Calculated properties

rock-salt scandium monosulfide in Fm-3m, #225 by PBE => density of states within about 0.2 eV of the Fermi level 0.541 states/eV per atom, mean Fermi velocity 7.150 10⁵ m/s
ordered Sn0.5Si0.5Pb4 in Cm, #8 by PBEsol => volume 38.1 Å³ per atom
TaVCN in Pmm2, #25, -1.5% uniaxial deformation along [100] by r2SCAN => volume 9.9 Å³ per atom
In3Al4As3Sb4 in R3m, #160 by r2SCAN+SOC => calculated band gap 0.00 eV
MgMnF4 in Cmmm, +2% uniaxial strain along [010] by HSE06 => calculated band gap 5.12 eV
ordered ZrSe1.5Te0.5, free-standing 2D crystal, in the W2Se3Te lattice by HSE06 (remark: doubtful: this k-mesh is coarse for a metal) => work function 4.95 eV
yttrium fluoride in P-3m1, #164, P = 12 GPa by LDA => volume 12.4 Å³ per atom [experiment: YF3 (Pnma) at ambient pressure: volume 11.95 Å³/atom (diffraction)]
SnSiC2 in P3m1 by MACE-MPA-0 (machine-learned potential) => shear modulus (Hill average) 83.46 GPa, Young's modulus (Hill average) 213.6 GPa, elastic constant C11 275.8 GPa, elastic constant C12 102.5 GPa, elastic constant C13 87.34 GPa, elastic constant C33 352.7 GPa
ordered Sn0.25Ge0.75Br2 in P-6m2, #187, -4.5% isotropic strain within the (0001) plane by rev-vdW-DF2 => energy relative to the unstrained cell 22.22 meV/atom, mean in-plane stress, positive in tension -2.547 GPa
nickel disilicide in Fm-3m, #225, +1.5% uniaxial deformation along [001] by r2SCAN => density of states within about 0.2 eV of the Fermi level 0.273 states/eV per atom, mean Fermi velocity 6.721 10⁵ m/s, energy relative to the unstrained cell 0.745 meV/atom, uniaxial stress, positive in tension 1.401 GPa
copper thiophosphate in Pm, #6, +1.6% isotropic strain within the (001) plane by r2SCAN => volume 17.8 Å³ per atom [experiment: unstrained Cu3PS4 (Pmn21): volume 17.52 Å³/atom (diffraction)]
Ti3SiO8 in C2/m, #12, -0.8% isotropic strain within the (001) plane by rigid-ion Morse (force field) => volume 9.8 Å³ per atom
ordered InAs0.5P0.5 in P-4m2, #115, +1% uniaxial deformation along [001] by PBE => volume 28.1 Å³ per atom
Cd2SnGeO6 in R3 by PBE (remark: doubtful) => mean electronic relative permittivity 5.552, long-wavelength refractive index (mean over directions) 2.356
Au-In-Bi compound Au4InBi in P-6m2, #187 by SCAN => density of states within about 0.2 eV of the Fermi level 0.384 states/eV per atom
Rb2WI6 in Fm-3m by PBEsol => bulk modulus 14 GPa
PdNiAl4 in P4/mmm by PBE => density 4.574 g/cm³, mean distance to the nearest neighbour 2.501 Å, lattice constant a 4.199 Å, lattice constant c 5.622 Å, mean distance from the Ni site to its 8 nearest neighbours 2.488 Å
strontium zirconium tin oxide Sr2ZrSnO6 in P4/mmm, #123 by rigid-ion Morse (force field) => volume 14.0 Å³ per atom
Ir-Co compound Ir2Co3 in Immm, #71 by PBE => density of states within about 0.2 eV of the Fermi level 1.299 states/eV per atom, spin polarisation near the Fermi level -28.33 %, largest spin moment on one atom 1.657 μB
cubic calcium hafnate, P = 3 GPa by LDA => mean electron effective mass 0.46 electron masses
lithium nickel aluminum oxide Li2NiAlO4 in C2/m, #12, -0.75% isotropic strain within the (001) plane by PBEsol => lattice constant a 9.547 Å, lattice constant b 2.821 Å, lattice constant c 4.871 Å, density 4.204 g/cm³, mean distance to the nearest neighbour 1.942 Å, shortest distance from Ni to its first shell of neighbours 1.932 Å
potassium sodium zinc fluoride KNaZn2F6 in Fm-3m, #225, uniaxial [001] strain of +3%, laterally clamped by LAK => mean electron effective mass 0.46 electron masses
alpha-PbSnF4 in P4/nmm by LDA => formation energy -2.57 eV per atom
titanium palladium nickel silicide TiPdNi2Si4 in Pm, #6 by LDA => formation energy -0.52 eV per atom
SrGaGeH in P3m1, #156 by LDA => calculated band gap 0.16 eV
hafnium tantalum niobium nitride HfTaNb4N6 in Pm, #6 by r2SCAN => density of states within about 0.4 eV of the Fermi level 0.271 states/eV per atom
zirconium tantalum tungsten nitride ZrTaW4N6 in P3m1, #156, +1% isotropic strain within the (0001) plane by PBE => density of states within about 0.4 eV of the Fermi level 0.436 states/eV per atom
HfTiSe2Te2, free-standing 2D crystal, biaxial strain ε_∥ = -1% by PET-MAD-S 1.6 (machine-learned potential) => energy relative to the unstrained cell 1.889 meV/atom, mean in-plane stress, positive in tension -0.763 N/m
In2GaAlO6 in P-6m2, at 4 GPa by SevenNet-l3i5 (machine-learned potential) (remark: without LO-TO splitting) => highest zone-center phonon frequency 696 cm⁻¹
Nb3WS4Se4, free-standing 2D crystal, uniaxial strain ε_yy = +1%, y in-plane and ⊥ shortest lattice vector by WC => density of states within about 0.2 eV of the Fermi level 0.613 states/eV per atom
silver indium chromium oxide AgInCr2O8 in I-4, #82, in the AgInMo2O8 lattice by PBE (remark: doubtful) => calculated smallest direct gap 0.551 eV
SiPbN2F2 in Cmmm by AM05 (remark: doubtful) => density of states within about 0.2 eV of the Fermi level 0.414 states/eV per atom